DFT-PBEsol gives ScPb3Se4 [Pm-3m, #221] a VRH shear modulus G of 24.08 GPa, a Hill-averaged Young's modulus of 63.51 GPa, a maximum zone-centre vibrational frequency of the computational cell of 130.1 cm^-1, a Poisson's ratio (Hill) of 0.319, a longitudinal wave velocity of the polycrystalline aggregate of 3.433 km/s and an aggregate shear-wave velocity VS of 1.772 km/s.

DFT-PBEsol predicts that RuWMo2 [Fm-3m] has a heat of formation of 0.2 eV/atom.

EAM (force field) predicts that fcc copper (at a pressure of 16 GPa) has an average volume per atom of 11 Å³/atom. When Cu (Fm-3m) at ambient pressure is measured, the volume is 11.50 Å³/atom (diffraction).

HSE06@PBE gives BaAlSiH [P3m1] a calculated energy gap of 1.2 eV.

PET-OMat-S (machine-learned potential) gives ordered Hf0.75Zr0.25N [Pm-3m, #221] a lowest zone-center optical phonon frequency (negative if imaginary) of 140.2 cm^-1.

PBE+D3 predicts that cubic aluminum arsenide (ε_[001] = -1.6%, uniaxial) (remark: without LO-TO splitting) has a highest-frequency Γ mode without LO–TO splitting of 354 cm^-1. In the lab, unstrained AlAs (zinc blende, F-43m) shows a highest zone-centre phonon of 363 cm⁻¹ (Raman).

DFT-PBEsol predicts that MgZnO2 [P4/mmm] (-1.2% biaxial strain in the (001) plane) has a cell length a of 2.966 Å, a cell parameter along the c axis of 4.283 Å, a ρ of 5.363 g/cm3, a ⟨dNN⟩ of 2.097 Å, a minimum first-shell coordination distance d_min of Mg of 2.097 Å and a largest Mg–ligand distance in the first coordination shell of 2.141 Å.

PBE+D3 gives rutile germanium dioxide a calculated direct band gap of 1.422 eV. When it is measured, the optical gap is 5.35 eV (rutile, direct-allowed transition).

DFT-PBE predicts that ordered Mg0.5Hg0.5Se [R3m, #160] has an average volume per atom of 29 Å³/atom.

DFT-PBEsol gives ordered Cd0.5Zn0.5S [P-4m2, #115] an elastic tensor component C33 of 92.85 GPa, an elastic tensor component C44 of 33.18 GPa, a Poisson's ratio (Hill) of 0.343, a longitudinal wave velocity of the polycrystalline aggregate of 4.710 km/s, an aggregate shear-wave velocity VS of 2.300 km/s and a Debye temperature (elastic) of 274.9 K.

PW91 predicts that rhombohedral germanium telluride (biaxially strained by -2% in the (0001) plane) has a calculated direct band gap of 0.770 eV.

DFT (LDA) gives fluorite-type scandium dihydride (remark: doubtful) an aggregate shear-wave velocity VS of 4.833 km/s and a Debye temperature (elastic) of 779.2 K.

MS2 gives scandium bromide (ScBr3) [Pm-3m, #221] (remark: doubtful) an electron effective mass of 0.75 m0.

DFT-PBE gives sphalerite-type cadmium selenide ((001) in-plane biaxial strain of +1%, no out-of-plane cell relaxation) an electron effective mass of 0.06 m0. Measurements on CdSe (F-43m) find an electron mass of 0.119 m_e (film, doped, 10.5 nm, 4.2 K, cyclotron resonance).

r2SCAN+SOC gives tetragonal LaC2 [I4/mmm] an average volume per atom of 17 Å³/atom. In the lab, LaC2 (I4/mmm) shows a volume of 16.95 Å³/atom (diffraction).

r2SCAN+rVV10 predicts that lithium gallate (LiGaO2) [I4_1/amd, #141] (lattice fixed to that of LiInO2) has a calculated energy gap of 2.6 eV. When unstrained LiGaO2 (orthorhombic, Pna21) is measured, the band gap is 5.6 eV.